Simulation summary

Within r2SCAN, Pt₆FeCr (P4/mmm, #123) (+0.8% (110) biaxial strain) is found to have a density of states N(E) averaged over approximately EF ± 0.2 eV of 0.990 states/eV per atom, a spin polarisation of the electronic states near the Fermi level of 35.55 %, a maximum local spin moment of 3.552 μB, an elastic strain energy of 1.602 meV per atom and an average in-plane stress (tensile positive) of 2.220 GPa.
CrMoO6 (P4/mmm) was studied in WC, where its density of states N(E) averaged over approximately EF ± 0.2 eV equals 0.479 states/eV per atom.
Within PET-OMat-S (machine-learned potential), Zr3PdNi3As4 (Pm) is found to have a formation energy from the elements of -0.8 eV per atom.
Within r2SCAN, double perovskite Ba2YSbO6 (Fm-3m) (+4.5% shear strain between [110] and [001]) is found to have an electron band mass of 0.43 m_e.
When CuGaSe2 (I-42d) is measured, the volume is 21.76 Å³/atom (293 K, diffraction). Within HSE06, chalcopyrite copper gallium diselenide (I-42d, #122) is found to have an atomic volume of 22 Å3/atom.
BiLiBa (P6₃/mmc, #194) was studied in r2SCAN, where its electron band mass equals 0.35 m_e.
InKS (Cmcm, #63) was studied in PBEsol, where its bulk modulus B0 equals 31 GPa.
Within optB88-vdW, LiF5 (I41/amd) is found to have a formation energy from the elements of -1.1 eV per atom.